Computed values

As measured, ZnCoP2O7 (P21/c) has a volume of 10.92 Å³/atom (294 K, diffraction). triclinic ZnCoP2O7 (P1, no. 1) was studied in DFT-PBEsol (remark: doubtful), where its volume equals 11.1 Å3/atom.
L21 Zr2TiAl was studied in DFT (LDA) (remark: doubtful), where its volume equals 18.6 Å3/atom.
Within DFT-PBEsol, CdAsP (I212121) is found to have a volume of 23.1 Å3/atom.
hexagonal K2NaBi (P63/mmc, no. 194) was studied in r2SCAN-L, where its volume equals 39.3 Å3/atom.
cubic WMoPtAl (F-43m, no. 216) was studied in HISS, where its volume equals 15.0 Å3/atom.
IrAg2CuAl4 (P3m1) (+1.6% uniaxial strain along [11-20]) was studied in hybrid DFT (HSE06), where its volume equals 15.9 Å3/atom.
orthorhombic Ba6SrCa2Zn3 (Cmm2, no. 35) (+1.5% biaxial strain parallel to (001)) was studied in PET-MAD-S 1.6 (machine-learned potential), where its volume equals 44.0 Å3/atom.
Within DFT (LDA), CdSnGeO2Br2 (Cm) is found to have a volume of 20.5 Å3/atom.
Within DFT (LDA), monoclinic Ag4Sn (C2/m, no. 12) is found to have a volume of 17.3 Å3/atom.
orthorhombic NbW2Mo9 (Immm, no. 71) was studied in PET-OMat-S (machine-learned potential), where its volume equals 16.0 Å3/atom.
Within DFT-PBEsol, orthorhombic Ca2Mg2AsSe2Cl (Imm2, no. 44) is found to have a volume of 23.0 Å3/atom.
Within r2SCAN+rVV10, Mg2Hg2SeTe3 (P-4m2) is found to have a volume of 32.6 Å3/atom.
Within PET-OMat-S (machine-learned potential), rhombohedral Zn5Sn3Se8 (R-3m, no. 166) is found to have a volume of 22.4 Å3/atom.
Within r2SCAN+D4, orthorhombic CsBrF2 (Pnnm, no. 58) (pressure: 4 GPa) is found to have a volume of 21.6 Å3/atom.
When CsBe2BO3F2 (R32) is measured, the volume is 13.58 Å³/atom (293 K, diffraction). rhombohedral CsBe2BO3F2 (R32, no. 155) was studied in DFT-PBEsol, where its volume equals 13.5 Å3/atom.
Within hybrid DFT (HSE06), cubic Sr2RuGaO6 (Fm-3m, no. 225) (remark: not the ground state) is found to have a volume of 11.8 Å3/atom.
monoclinic HfZr4TiSn2 (C2/m, no. 12) was studied in DFT (r2SCAN), where its volume equals 21.5 Å3/atom.
trigonal BaCaAg2P2 (P-3m1, no. 164) was studied in HISS, where its volume equals 23.3 Å3/atom.
Measurements on MoAl5 (R-3c) find a volume of 15.47 Å³/atom (diffraction). hexagonal MoAl5 (P-62m, no. 189) was studied in r2SCAN+rVV10, where its volume equals 15.2 Å3/atom.
tetragonal CaIrGe3 (I4mm, no. 107) was studied in PET-OMat-S (machine-learned potential), where its volume equals 20.1 Å3/atom.
monoclinic La2Y3Ta2O12 (C2/m, no. 12) was studied in DFT (r2SCAN), where its volume equals 14.2 Å3/atom.
Within DFT-PBEsol, PbGe3Si (Imm2) is found to have a volume of 25.3 Å3/atom.
orthorhombic LaSbS2F2 (Pmn21, no. 31) was studied in DFT (LDA), where its volume equals 17.7 Å3/atom.
WMo2Cr (P4/mmm) was studied in PET-OMAD-S (machine-learned potential), where its volume equals 14.5 Å3/atom.
half-Heusler TiPtGe (F-43m) (-1.6% biaxial strain in the (001) plane) was studied in AM05, where its volume equals 17.1 Å3/atom.
orthorhombic HfSn2GeO8 (Cmmm, no. 65) was studied in DFT (r2SCAN), where its volume equals 11.5 Å3/atom.
Within r2SCAN+SOC, tetragonal BaAg2Si2 (I4/mmm, no. 139) (+1% biaxial strain parallel to (110)) is found to have a volume of 22.0 Å3/atom.
Ta2V3 (Fmmm) (at 4 GPa) was studied in SevenNet-0 (machine-learned potential), where its volume equals 15.1 Å3/atom.
Within hybrid DFT (HSE06), orthorhombic Mg3ZnSe4 (Cmmm, no. 65) is found to have a volume of 20.0 Å3/atom.
Within BEEF-vdW, tetragonal VIr2Rh (P4/mmm, no. 123) (+2% biaxial strain parallel to (110)) is found to have a volume of 14.5 Å3/atom.
tetragonal Zn2SSe (P-4m2, no. 115) (+0.8% biaxial strain parallel to (001)) was studied in DFT (r2SCAN), where its volume equals 21.2 Å3/atom.
Within DFT-PBEsol, orthorhombic InAl3Sb4 (Pmm2, no. 25) is found to have a volume of 30.4 Å3/atom.